Computed values

[DFT-r2SCAN] Pt2Ni4AlGe5 (I4/mmm): V/N = 13.4 Å3/atom
[DFT-r2SCAN] VMn2 (I4/mmm): V/N = 11.3 Å3/atom
[DFT (LDA)] Rb2NaIrF6 (Fm-3m): V/N = 14.3 Å3/atom
[DFT-PBEsol] Cu2HgSiSeS2Te (Cm), -1% uniaxial strain along [100]: lowest zone-center optical phonon frequency (negative if imaginary) = 25.25 1/cm
[DFT-HSE06] Hf2Sn (P63/mmc) (remark: without LO-TO splitting): highest-frequency Γ mode without LO–TO splitting = 183 1/cm
[DD-r2SCANH+SOC] YGa3N4 (I-42m): calculated minimum direct energy gap = 3.521 eV
[DFT-PBEsol] Na4AuHCl2 (P2/m): B0 = 22 GPa
[r2SCAN+D3(BJ)] MgZn5Te2Se4 (Cm): CBM effective mass = 0.13 mₑ
[r2SCAN+D3(BJ)] AgHSe (Aem2), (100)-plane biaxial strain: +1%: maximum first-shell bond length around hydrogen = 1.471 Å, (100) out-of-plane strain = -0.944 %
[MACE-MPA-0 (machine-learned potential)] GaZrCN (R3m) (remark: without LO-TO splitting): highest-frequency Γ mode without LO–TO splitting = 465 1/cm
[SevenNet-l3i5 (machine-learned potential)] Hg2OTe (I-42d) (remark: doubtful: it relaxed to a cell whose proportions differ from the given one's by over 8%; without LO-TO splitting): highest-frequency Γ mode without LO–TO splitting = 353 1/cm
[DFT-r2SCAN] chalcopyrite silver aluminum sulfide: B0 = 71 GPa
[DFT-HSE06] Al4N3P (P-43m): calculated minimum direct energy gap = 0.730 eV
[DFT-PBEsol] Bi12SnO20 (I23), uniaxial strain ε = -3.6% along [111]: calculated VBM–CBM gap = 2.18 eV [experiment: unstrained Bi12SnO20 (I23): band gap = 2.86 eV (powder, 295 K, diffuse reflectance)]
[DFT-r2SCAN] In3AlAs4 (R3m), uniaxial strain ∥ [11-20]: +2.4%, transverse dimensions constant: lowest zone-center optical phonon frequency (negative if imaginary) = 38.68 1/cm
[optB88-vdW] BaPtAlSn2 (Imm2): near-Fermi-level density of states (DOS, window half-width ≈ 0.2 eV) = 0.363 states/eV per atom
[DFT-r2SCAN] Sn3As2S6 (P-3): B0 = 33 GPa
[DFT-r2SCAN] cubic calcium metasilicate perovskite (Pm-3m) (remark: without LO-TO splitting): highest-frequency Γ mode without LO–TO splitting = 739 1/cm
[TM] Pb4CdS5 (I4/m): E_f = -0.59 eV atom⁻¹
[B3LYP] MgCrO4 (I41/amd): calculated minimum direct energy gap = 3.517 eV
[DFT-r2SCAN] Ba4Si2SeS7 (P1): lattice constant a = 6.680 Å, unit-cell edge length b = 6.844 Å, unit cell dimension c = 8.985 Å, crystal density = 3.885 g cm⁻³, avg. NN distance rNN = 2.427 Å
[DFT-PBEsol] Cd2HfSnO6 (R3), +3% biaxial strain in the (0001) plane, other dimensions held: lowest zone-center optical phonon frequency (negative if imaginary) = 68.16 1/cm, orientationally averaged electronic relative permittivity εr,∞ = 5.253, long-wavelength index of refraction (isotropic average) = 2.292, signed birefringence (nε − nω) = -0.086
[AM05] B2 VRu (Pm-3m): near-Fermi-level density of states (DOS, window half-width ≈ 0.4 eV) = 1.665 states/eV per atom
[DFT-r2SCAN] PdNiSn (P4/nmm): near-Fermi-level density of states (DOS, window half-width ≈ 0.2 eV) = 0.254 states/eV per atom
[CHGNet 0.3.0 (machine-learned potential)] Cs2NaMoF6 (Fm-3m): V/N = 18.6 Å3/atom
[DFT-PBEsol] AgCu5 (P4/mmm), at 20 GPa: V/N = 11.1 Å3/atom
[DFT-HSE06] Na2LaO6I (R-3), (11-20)-plane biaxial strain: -2%: calculated VBM–CBM gap = 4.44 eV
[PBEsol on HSE06 bands with spin–orbit coupling] zinc blende aluminum phosphide (F-43m), (111)-plane biaxial strain: -2.4%: isotropic average of the electron mobility at T = 300 K = 564.1 cm2/V·s, average electron mobility in the strained plane at 300 K = 503.8 cm2/V·s, out-of-plane component of the electron mobility μn under in-plane strain (300 K) = 684.7 cm2/V·s, one-third of the trace of the hole mobility tensor at 300 K = 157.0 cm2/V·s, mean μp within the strained plane at T = 300 K = 207.2 cm2/V·s, p-type carrier mobility at 300 K, perpendicular to the plane of applied strain = 56.40 cm2/V·s [experiment: unstrained AlP (zincblende, F-43m): electron mobility = 80 cm²/(V s) (300 K, intrinsic)]
[DFT-HSE06] Nb2VRh (P4/mmm): V/N = 15.5 Å3/atom
[DFT (LDA)] PbSi4C2Ge3 (Imm2): calculated VBM–CBM gap = 0.00 eV
[DFT-r2SCAN] GaAl6P4As3 (R3m), (11-20)-plane biaxial strain: -2%: lowest zone-center optical phonon frequency (negative if imaginary) = 46.82 1/cm
[DFT-r2SCAN] 1T-platinum disulfide (P-3m1), +3% equibiaxial strain in (10-10), other strain components zero: calculated minimum direct energy gap = 1.155 eV